formula; space group; system; theory; remark; result; lab value
V4Ni4SnSi3; No. 215; -2.4% uniaxial strain along [111], other dimensions held; GGA-PBE; -; "largest spin moment on one atom 1.162 μB; energy relative to the unstrained cell 7.107 meV/atom; uniaxial stress, positive in tension -6.508 GPa"; -
half-Heusler MgAuSn; -; -; SCAN; -; formation energy -0.7 eV per atom; -
cubic BaTiO3; -; +3.6% shear strain between [110] and [001]; LDA; -; electron effective mass 0.54 electron masses; unstrained BaTiO3 (phase not stated): electron mass 10 m_e (smallest effective mass, slightly oxygen-deficient)
InS; -; isolated sheet, +1.5% uniaxial strain in its plane, at right angles to a shortest lattice vector; LDA; -; electron effective mass 0.22 electron masses; -
MnVBi2Br2; No. 6; -; SevenNet-0 (machine-learned potential); not the ground state; lowest optical phonon at the zone centre (negative if imaginary) 26.75 cm⁻¹; -
MgGeO3; C2/m; +3% biaxial strain in the (001) plane; HSE06@PBE; -; calculated band gap 4.2 eV; unstrained MgGeO3 (Pbca): optical gap 5.68 eV (polycrystal, 295 K, diffuse reflectance)
WMoS2Se2; No. 187; -1.5% biaxial strain in the (0001) plane; PBE+D3(BJ); -; strain normal to the (0001) plane 0.540 %; -
TiCrAlC; No. 187; P3m1 order with 0% unlike pairs; r²SCAN; doubtful: it includes the strain energy of another functional's geometry; energy relative to the P63mc order 21.13 meV/atom; -